First-principles data

Calculations on Fe3Li3SbO8 in C2/m, monoclinic with r2SCAN+U yield a formation energy from the elements of -1.8 eV atom⁻¹.
Calculations on HfPd in Pm-3m with r²SCAN yield a formation energy from the elements of -0.6 eV atom⁻¹. Experimentally, HfPd (Cmcm) has a formation enthalpy of -134.8 kJ/mol (high-temperature mixing calorimetry at 1400 K).
Calculations on AlLa2O3N in I4mm, tetragonal with r2SCAN+D4 yield a formation energy from the elements of -3.1 eV atom⁻¹.
Calculations on K6Cu6AlF21 in R-3 with r²SCAN yield a formation energy from the elements of -2.6 eV atom⁻¹.
Calculations on ZrMgN2 in I41/amd, tetragonal with GGA-PBEsol yield a formation energy from the elements of -1.5 eV atom⁻¹.
Calculations on Mn3TiO6 in R3 with r2SCAN+rVV10 yield a formation energy from the elements of -2.5 eV atom⁻¹.
With r²SCAN, we obtain for CoNpB4 in Pbam, orthorhombic (treated as non-magnetic) a formation energy from the elements of -0.3 eV atom⁻¹.
With r²SCAN, we obtain for BaMnNiAs2 in P4/nmm a formation energy from the elements of -0.9 eV atom⁻¹.
With r²SCAN, we obtain for Be2Os3Si4 in Fddd, orthorhombic a formation energy from the elements of -0.3 eV atom⁻¹.
Calculations on Sb in Cmce, orthorhombic with r2SCAN+rVV10 yield a formation energy from the elements of 0.0 eV atom⁻¹. In the lab, Sb (amorphous, IV, explosive) shows a formation enthalpy of 2.54 kcal/mol (298 K, relative to crystalline Sb III).
With r2SCAN+rVV10, we obtain for RbI3 in Pnma a formation energy from the elements of -0.9 eV atom⁻¹. Measurements on it find a formation enthalpy of -345 kJ/mol (orthorhombic).
With r²SCAN, we obtain for LiFe3O5 in P21 a formation energy from the elements of -1.7 eV atom⁻¹.
Calculations on Ca3BN3 in P4/mmm, tetragonal with r2SCAN+rVV10 yield a formation energy from the elements of -1.3 eV atom⁻¹.
Calculations on RuLaSbO6 in P312, trigonal with r²SCAN yield a formation energy from the elements of -2.1 eV atom⁻¹.
With r²SCAN, we obtain for Sn2ZnCo3 in P6/mmm, hexagonal a formation energy from the elements of 0.1 eV atom⁻¹.
Calculations on Au2K4O in P-62m, hexagonal with r²SCAN yield a formation energy from the elements of -0.6 eV atom⁻¹.